Computed values

| compound | space group | system | method | remark | highest phonon wavenumber at q = 0 (without LO–TO splitting) [cm^-1] | observed |
|---|---|---|---|---|---|---|
| Ti2W | I4/mmm | -3% biaxial strain in the (001) plane | vdW-DF2 | without LO-TO splitting | 250 | - |
| GaPOS3 | P1 | - | MACE-MPA-0 (machine-learned potential) | without LO-TO splitting | 925 | - |
| CN$_4$Nb$_4$Ti | P3m1 | - | DFT-PBEsol | without LO-TO splitting | 684 | - |
| LaO$_2$Sc | R$\bar{3}$m | at 12 GPa | hybrid DFT (HSE06) | without LO-TO splitting | 679 | - |
| HfPdTi | P4/nmm | - | DFT (r2SCAN) | without LO-TO splitting | 298 | - |
| BiCsK$_2$ | Fm$\bar{3}$m | - | DFT-PBEsol | without LO-TO splitting | 105 | - |
| CaF2-type NiSi$_2$ | - | +1.5% biaxial strain in the (110) plane | hybrid DFT (HSE06) | without LO-TO splitting | 339 | - |
| K2Li2SeTe | P4mm | -1.2% uniaxial strain along [110] | r2SCAN+D3(BJ) | without LO-TO splitting | 363 | - |
| rhombohedral Sb$_2$Te$_3$ | R$\bar{3}$m | +3.6% shear strain between [1-100] and [11-20] | DFT (LDA) | without LO-TO splitting | 167 | unstrained Sb2Te3 (rhombohedral, R-3m): highest zone-centre phonon 165 cm⁻¹ (Raman spectroscopy) |
| As$_{12}$Mg$_4$P$_6$S | I$\bar{4}$3m | - | DFT (r2SCAN) | without LO-TO splitting | 425 | - |
| KRuSe$_2$ | R3m | - | PET-OMat-S (machine-learned potential) | without LO-TO splitting | 201 | - |
| TaNbCuAl₃ | #160 | +2% uniaxial strain along [1-100] | vdW-DF3-opt2 | without LO-TO splitting | 526 | - |
| AgBi$_3$S$_6$ | P$\bar{1}$ | -1.6% uniaxial strain along [010] | DFT-PBEsol | without LO-TO splitting | 341 | - |
| AlNi$_4$Sc | Cmmm | - | BEEF-vdW | without LO-TO splitting | 438 | - |
| chalcopyrite As$_2$MgSi | - | at 2 GPa | DFT-PBEsol | without LO-TO splitting | 403 | - |
| Ca$_2$MgRu$_2$ | Immm | - | DFT (r2SCAN) | without LO-TO splitting | 321 | - |
| Au$_2$Cu$_3$In | P$\bar{6}$m2 | - | SevenNet-l3i5 (machine-learned potential) | without LO-TO splitting | 240 | - |
| AlBCu$_2$Se$_4$ | I$\bar{4}$ | +3% uniaxial strain along [001] | DFT-PBEsol | without LO-TO splitting | 541 | - |
| corundum-type O$_3$V$_2$ | - | +2.4% uniaxial strain along [0001], other dimensions held | DFT (r2SCAN) | without LO-TO splitting | 542 | - |
| Ba$_2$In$_2$O$_5$ | Ima2 | +2% biaxial strain in the (001) plane | DFT-PBEsol | without LO-TO splitting | 612 | - |
| SiTaZr | Fmmm | - | DFT-PBEsol | doubtful: it relaxed to a cell whose proportions differ from the given one's by over 8%; without LO-TO splitting | 396 | - |
| HfTiMoCo | P4mm | - | MACE-MPA-0 (machine-learned potential) | without LO-TO splitting | 239 | - |
| Nb$_4$Ta$_3$ | I4/mmm | -0.75% biaxial strain in the (110) plane | DFT-PBEsol | without LO-TO splitting | 212 | - |
| BiCo$_4$Ga$_2$Nb$_4$Sb | I$\bar{4}$ | - | hybrid DFT (HSE06) | without LO-TO splitting | 297 | - |